Computed values

OFR2 predicts that orthorhombic ZnSb has an isotropic shear modulus of 34.9 GPa, an isotropic Young's modulus of 87.1 GPa, an isotropic Poisson's ratio of 0.248, an elastic constant C11 of 104 GPa, an elastic constant C12 of 34.9 GPa and an elastic constant C13 of 34.4 GPa. When it is measured, the shear modulus is 32.16 GPa (single crystal, 300 K, Hill average of ultrasonic elastic constants), the Young's modulus is 80.6 GPa (single crystal, 300 K, Hill average of ultrasonic elastic constants) and the Poisson's ratio is 0.253 (single crystal, 300 K, Hill average of ultrasonic elastic constants).
r2SCAN0 predicts that SiP2O7 (space group Pa-3) has a highest phonon at Γ with LO-TO splitting of 1408 cm⁻¹.
BLYP gives LiNO3 (space group R-3c) a volume of 10.4 Å³/atom.
HSE06 gives AlO(OH) (space group Pmn21) a formation energy of -2.36 eV/atom. Measurements on AlO(OH) (boehmite, Cmcm) find a formation enthalpy of -990.4 kJ/mol (298.15 K).